First-principles data

At the r²SCAN level, AlCdAu (F-43m, #216) shows a net magnetic moment μ of 0.00 μB per atom.
At the r²SCAN level, VI2 (vanadium(II) iodide) (Pnma, #62) shows a ρ of 5.17 g cm⁻³, an energy above the convex hull of competing phases of 43 meV atom⁻¹ and an energy of cohesion of 3.22 eV/atom. Experiment gives VI2 (P-3m1) a density of 5.26 g/cm³ and a cohesive energy of 3.4 eV per atom (heats of formation).
According to r²SCAN, Mn2ZnLiS4 (I-4, #82) has a ρ of 3.16 g cm⁻³, an energy of cohesion of 3.69 eV/atom and a D(E_F) of 0.427 per eV per atom.
According to r²SCAN, Al8Fe4Zr (I4/mmm, #139) has a ΔH_f of -0.38 eV/atom.
According to PBE+U, VO2 (vanadium(IV) oxide) (Pmn21, #31) (remark: the magnetic order is undecided) has a max. atomic moment of 0.83 μB, a magnetization of 0.38 T and an energy change from FM to the most stable non-FM ordering of 0.0 meV per magnetic atom.
According to r2SCAN+rVV10, CrPS4 (chromium phosphorus tetrasulfide) (C2/m, #12) has a cell volume per atom of 20.2 A^3/atom. Measurements on CrPS4 (C2) find a volume of 20.16 Å³/atom (diffraction).
According to r2SCAN+rVV10, ThGaBaRbTe5 (Cmc21, #36) has a net magnetic moment μ of 0.00 μB per atom.
According to r²SCAN, Pb2Pd3Ba (P6mm, #183) has a ΔH_f of -0.49 eV/atom.
According to PBE, FeNbSi (Pnma, #62) has a net magnetic moment μ of 0.00 μB per atom.
According to PBEsol+DMFT at 600 K, CrSrTeO6 (C2, #5) (double counting: following, kelvin: 600) has a magnetic-ion share of the DOS at whichever edge of that gap has the smaller share of 0.0 %.
At the r2SCAN+U level, Ca14Fe4O19 (C2/m) shows a ΔH_f of -2.86 eV/atom.
According to constrained RPA (on PBEsol's bands without spin), CoLi2Cl4 (Fd-3m, #227) has a constrained-RPA on-site interaction U for the frontier d manifold of 4.6 eV, a constrained-RPA Hund's rule coupling in the frontier d manifold of 0.47 eV, a U/W (cRPA, frontier d bands) of 6.50 and a ratio of the intersite electron-transfer energy cost to the hopping-induced orbital broadening of 8.71.